DFT results

When Cu2InGaO4 in P-6m2 (under uniaxial strain of +1.5% in the [0001] direction) is calculated with SevenNet-l3i5+D3(BJ) (machine-learned potential), the atomic volume is 12.5 Å3/atom.
We ran r2SCAN meta-GGA on LuNaSSe in I41md and found that its hole effective mass (harmonic mean over directions) is 0.539 m_0.
We ran SCAN on a 2D form of Cr2I2ClBr3 and found that its magnetic moment is 0.75 μ_B/atom.
We ran DFT (PBEsol) on LuCo4P2 in P42/mnm and found that its elastic stiffness c33 is 382.9 GPa, its elastic stiffness c44 is 123.5 GPa, its Poisson's ratio (Voigt–Reuss–Hill average) is 0.286, its vL (polycrystal) is 6.279 km/s, its polycrystalline transverse sound velocity is 3.438 km/s and its Debye temperature derived from elastic moduli is 500.8 K.
When Mg4SnSiO8 in P3m1 (cell parameters taken from Mg4GeSiO8) is calculated with revPBE, the computed E_gap is 2.97 eV.
When PbCd2Se3 in Imm2 is calculated with DFT (PBE) (remark: doubtful), the hole effective mass (harmonic mean over directions) is 1.194 m_0.
When Ge3C in R3m (at p = 4 GPa) is calculated with DFT (PBE), the atomic volume is 17.0 Å3/atom.
We ran DFT (PBE) on NaLiNb2O6 in R3 (+2% biaxial strain parallel to (0001), zero out-of-plane strain) (remark: doubtful) and found that its hole effective mass (harmonic mean over directions) is 3.050 m_0.
We ran DFT-LDA on TiO2 in P42/nmc and found that its lowest zone-center optical phonon frequency (negative if imaginary) is -117.9 cm⁻¹, its mean electronic dielectric constant ε∞ is 8.226, its static refractive index n(0) averaged over directions is 2.868 and its signed birefringence (nε − nω) is -0.438. When TiO2 (phase not stated) is measured, the refractive index is 2.9 (at 488 nm, 298 K). When TiO2 (rutile, P42/mnm) is measured, the electronic permittivity is 7.3 (square of refractive index) and the size of the birefringence is 0.287 (visible).
When SiS2 in Ibam (at 8 GPa) is calculated with PBE+D3(BJ), the atomic volume is 18.4 Å3/atom. In experiments on SiS2 (I-42d) at ambient pressure, the volume is 21.34 Å³/atom (diffraction).
We ran DFT (PBE) on GeZr3O8 in P-4m2 and found that its computed E_gap is 1.07 eV.
When BaAlBO3F2 in P-62c is calculated with PBE+D3(BJ), the atomic volume is 12.4 Å3/atom. When BaAlBO3F2 (P63/m) is measured, the volume is 12.12 Å³/atom (diffraction).